{"formula": "YRhPdP₂", "sg": "No. 119", "xc": "r²SCAN", "bulk modulus K [GPa]": 158}
{"formula": "Eu₂TiN₃H", "sg": "No. 71", "xc": "r²SCAN", "bulk modulus K [GPa]": 139}
{"formula": "BaCdBi₂", "sg": "No. 139", "xc": "r²SCAN", "bulk modulus K [GPa]": 34}
{"formula": "LaSb₂", "sg": "No. 64", "xc": "r²SCAN", "bulk modulus K [GPa]": 55}
{"formula": "CdPbPo₂", "sg": "No. 156", "xc": "r2SCAN+rVV10", "bulk modulus K [GPa]": 34}
{"formula": "Na3SbTe4", "sg": "P-43m", "xc": "r2SCAN+rVV10", "bulk modulus K [GPa]": 5}
{"formula": "WNi₂Ir", "sg": "No. 119", "xc": "PBE", "bulk modulus K [GPa]": 281}
{"formula": "Lu₈Te", "sg": "No. 189", "xc": "r²SCAN", "bulk modulus K [GPa]": 52}
{"formula": "Sc₃SnB₄", "sg": "No. 47", "xc": "PBE", "bulk modulus K [GPa]": 129}
{"formula": "ThCm2O5", "sg": "R-3m", "xc": "r²SCAN", "bulk modulus K [GPa]": 150}
{"formula": "NaTlSe₃", "sg": "No. 36", "xc": "r2SCAN+rVV10", "bulk modulus K [GPa]": 26}
{"formula": "NbNiB", "sg": "No. 63", "xc": "r²SCAN", "bulk modulus K [GPa]": 255}
{"formula": "CrNbN₂", "sg": "No. 187", "case": "without spin polarization", "xc": "PBE", "bulk modulus K [GPa]": 314}
{"formula": "NaIn₅Se₄S₄", "sg": "No. 216", "xc": "r2SCAN+rVV10", "bulk modulus K [GPa]": 58}
{"formula": "Rb₅Mn₆F₁₇", "sg": "No. 71", "xc": "r2SCAN+U", "bulk modulus K [GPa]": 63}
{"formula": "CrNbO₄", "sg": "No. 74", "xc": "r2SCAN+U", "bulk modulus K [GPa]": 180, "lab value": "CrNbO4 (alloy, P42/mnm): bulk modulus = 180 GPa"}
{"formula": "GaPO₄", "sg": "No. 20", "xc": "PBE", "bulk modulus K [GPa]": 19}
{"formula": "ZrIn₃", "sg": "No. 221", "xc": "r²SCAN", "bulk modulus K [GPa]": 81}
{"formula": "Rh₂B₃", "sg": "No. 12", "case": "without spin polarization", "xc": "r²SCAN", "bulk modulus K [GPa]": 210}
{"formula": "Ta₂CoOsIr₄", "sg": "No. 123", "xc": "r²SCAN", "bulk modulus K [GPa]": 318}
{"formula": "GdNi2Si2", "sg": "I4/mmm", "xc": "r²SCAN", "bulk modulus K [GPa]": 143}
{"formula": "ScMgPtAu", "sg": "No. 216", "xc": "r²SCAN", "bulk modulus K [GPa]": 122}
{"formula": "La₄O₄Te₃Br₄", "sg": "No. 3", "xc": "r2SCAN+rVV10", "bulk modulus K [GPa]": 23}
{"formula": "CaCrSiO5", "sg": "C2/c", "xc": "r²SCAN", "bulk modulus K [GPa]": 145}
{"formula": "MgAuAl", "sg": "P-62m", "xc": "r²SCAN", "bulk modulus K [GPa]": 87}
{"formula": "YCo₂P₂", "sg": "No. 139", "xc": "r²SCAN", "bulk modulus K [GPa]": 156}
{"formula": "NaTaF6", "sg": "Fm-3m", "xc": "r²SCAN", "bulk modulus K [GPa]": 26, "lab value": "bulk modulus = 14.47 GPa (high-pressure powder diffraction)"}
{"formula": "FeNiB₂", "sg": "No. 38", "xc": "r²SCAN", "bulk modulus K [GPa]": 262}
{"formula": "Li₂Y₃CuSn₃", "sg": "No. 38", "xc": "r²SCAN", "bulk modulus K [GPa]": 61}
{"formula": "YbMgS₂", "sg": "No. 166", "xc": "r²SCAN", "bulk modulus K [GPa]": 72}
{"formula": "RbNaCu₂O₄", "sg": "No. 11", "xc": "r2SCAN+rVV10", "bulk modulus K [GPa]": 47}
{"formula": "SrNi₅As₃", "sg": "No. 63", "xc": "PBE", "bulk modulus K [GPa]": 119}